With r2SCAN+D3(BJ)-ATM, we obtain for C2H6Cd [P21/c, #14] a volume of 10.1 Å³ per atom. When it is measured, the volume is 11.16 Å³/atom (150 K, diffraction). Calculations on CdBa2Se2F2 [P-4m2, #115] with SevenNet-0+D3(BJ) (machine-learned potential) yield a volume of 25.1 Å³ per atom. With MACE-MPA-0 (machine-learned potential), we obtain for ZrSc2MgO [P4/mmm, #123] a lowest optical phonon at the zone centre (negative if imaginary) of 150.8 cm⁻¹. With HSE06, we obtain for Rb4RuO4 [C2/m] a largest spin moment on one atom of 1.367 μB. Calculations on FeSi-type RuSi [P213] (+2.4% uniaxial strain along [110]) with HSE06 yield a volume of 13.0 Å³ per atom. With PBE0, we obtain for AlYO2S [P4mm, #99] (-3.6% biaxial strain in the (001) plane) a calculated smallest direct gap of 5.321 eV and a median energy of the optical transitions of 10.18 eV. Calculations on Sn4SeS3Te4 [Cm] (+3.6% shear strain between [010] and [100]) with mBEEF yield a density of states within about 0.4 eV of the Fermi level of 0.167 states/eV per atom. With r2SCAN, we obtain for Au4MnSe4 [I-42m] (on the lattice of Au4MnTe4) a net moment of 0.41 μB per atom. Calculations on Al2CuPt [Imm2, #44] with MACE-MPA-0 (machine-learned potential) yield an energy of formation of -0.52 eV per atom. With PBEsol, we obtain for SnHfSeTe3 [Pm, #6] (remark: doubtful: it includes the strain energy of another functional's geometry) an energy of formation of -0.52 eV per atom. With HSE06, we obtain for ZnSrGe2O6 [R-3, #148] an elastic Debye temperature of 474.1 K. Calculations on Co3CeB2 [P6/mmm, #191] (+3% biaxial strain in the (0001) plane) with PET-OMat-S (machine-learned potential) yield a volume of 11.3 Å³ per atom. In experiments on unstrained Co3CeB2 (P6/mmm), the volume is 11.23 Å³/atom (diffraction). Calculations on C8H7BrO2 [P-1, #2] (+1% biaxial strain in the (001) plane) with r2SCAN+D3(BJ) (remark: doubtful) yield a mean electron mass of 6.21 electron masses. Calculations on Mn3V6TiZr2 [Immm, #71] (+0.5% uniaxial strain along [001]) with PBEsol yield a volume of 13.8 Å³ per atom. Calculations on cubic sodium niobate with HISS yield a calculated band gap of 3.67 eV. Experiment gives NaNbO3 (Pm-3m) an optical gap of 3.29 eV (cubic, powder, polymerised gel synthesis, UV-visible absorption). Calculations on Be4NaP3 [R-3m, #166] with PBEsol yield a volume of 14.2 Å³ per atom. With mTASK, we obtain for InCs2H5 [P4/mmm, #123] (+1% uniaxial strain along [110]) (remark: doubtful: the differences between the cells may be largely numerical noise or rounding) a mean electron mass of 0.58 electron masses. With rev-vdW-DF2, we obtain for CrGe2F6 [P-1] an energy of formation of -2.18 eV per atom. Calculations on SnW2TaS8 [P3m1, #156] (+3% uniaxial strain along [11-20], other dimensions held) with rev-vdW-DF2 yield a density of states within about 0.4 eV of the Fermi level of 0.230 states/eV per atom, an energy relative to the unstrained cell of 9.613 meV/atom and a uniaxial stress, positive in tension of 5.345 GPa. With HSE06, we obtain for ZrYSbO6 [P312, #149] a lattice constant a of 5.347 Å, a lattice constant c of 4.822 Å, a density of 5.534 g/cm³ and a mean distance to the nearest neighbour of 2.037 Å. With WC, we obtain for ordered Hg0.4Zn0.6S0.4Se0.6 [Imm2, #44] (remark: doubtful: the gap is so narrow that the bands may be inverted) a hole mass (harmonic mean over directions) of 0.111 m_e. With PET-OMat-S (machine-learned potential), we obtain for InPt4Sc5 [P4/mmm, #123] (remark: without LO-TO splitting) a top optical phonon of 269 cm⁻¹. Calculations on W2Ti2C3 [R3m, #160] with MACE-MPA-0 (machine-learned potential) yield a bulk modulus of 254 GPa. Calculations on Pb4SSe2Te [C2/m] (-0.75% biaxial strain in the (001) plane) with r2SCAN yield a calculated band gap of 0.67 eV. With HSE03, we obtain for MoHf2Se3Te3 [P3m1, #156] a calculated band gap of 0.00 eV. With SevenNet-0 (machine-learned potential), we obtain for TiSe (titanium monoselenide) [Pnma, #62] (-3.6% biaxial strain in the (001) plane) a volume of 17.1 Å³ per atom. Experiment gives unstrained TiSe (Pnma) a volume of 17.56 Å³/atom (diffraction). Calculations on Pb2Hg3Rb2S8 [P-1, #2] with AM05 yield a hole mass (harmonic mean over directions) of 1.243 m_e. With HSE03, we obtain for Sn3Ag5 [C2/m, #12] a density of states within about 0.2 eV of the Fermi level of 0.293 states/eV per atom. With rMS-RPBEl, we obtain for Ni7Co3 [Amm2, #38] (+2% uniaxial strain along [100]) a calculated band gap of 0.00 eV. With HISS, we obtain for Ni6Ti7 [R-3m, #166] (+1.5% biaxial strain in the (0001) plane, other dimensions held) a calculated band gap of 0.00 eV. With r2SCAN+rVV10, we obtain for ordered Ta1.5Nb0.5WCo [Pmm2, #25] (remark: doubtful: a missing or small moment may come from starting with too little spin, or none) a volume of 15.4 Å³ per atom. With r2SCAN+D3(BJ), we obtain for Mo4S5Se2Te [P3m1] a volume of 19.3 Å³ per atom.